Calculated properties

Compound  Symmetry  Theory  Remark  Result  lab value
Zn2BeMoN4  Pmn2_1  HSE06  -  computed least direct gap 3.51 eV; density 5.54 g/cm³; energy above competing phases 56 meV/atom  -
CsTl3Cl4  Im-3m  r²SCAN+rVV10  -  computed least direct gap 2.68 eV  -
CuBe2AlSe4  I-42m  HSE06  -  computed least direct gap 3.11 eV; density 4.54 g/cm³; energy above competing phases 30 meV/atom  -
Ac2NiVO6  C2/m  r2SCAN  -  computed least direct gap 0.35 eV  -
MgTi2TaN5  Cm  r2SCAN  -  computed least direct gap 1.09 eV  -
Cs2MnTe2  Ibam  HSE06  -  computed least direct gap 3.35 eV  -
BaSnWO6  P312  PBE0  -  computed least direct gap 4.82 eV; density 6.29 g/cm³; energy above competing phases 105 meV/atom  -
PtIBr  Cm  HSE06  -  computed least direct gap 2.06 eV  -
CsPaS3  Cmcm  HSE06  -  computed least direct gap 2.56 eV; computed band gap with spin-orbit coupling 2.37 eV  -
MgPtF6  R-3  HSE06  -  computed least direct gap 4.71 eV; density 5.31 g/cm³; energy above competing phases -104 meV/atom  -
Pr3OsI3  P2_1/m  HSE06  4f levels left out  computed least direct gap 0.45 eV  -
MgSiN2 (magnesium silicon nitride)  P4_12_12  HSE06  -  computed least direct gap 4.94 eV  MgSiN2 (Pna21): smallest direct gap 6.35 eV (film, optical transmittance)
Li2SrAs2  I4/mmm  HSE06  -  computed least direct gap 0.97 eV  -
CsGeBr2F  Cm  HSE06  -  computed least direct gap 2.90 eV  -
CrTaO4 (chromium(III) tantalate)  Cmmm  r²SCAN+U+rVV10  -  computed least direct gap 1.38 eV  CrTaO4 (alloy, P42/mnm): band gap 2.82 eV (UV-vis diffuse reflectance)
Zn2NI  Pnma  HSE06  -  computed least direct gap 2.99 eV  -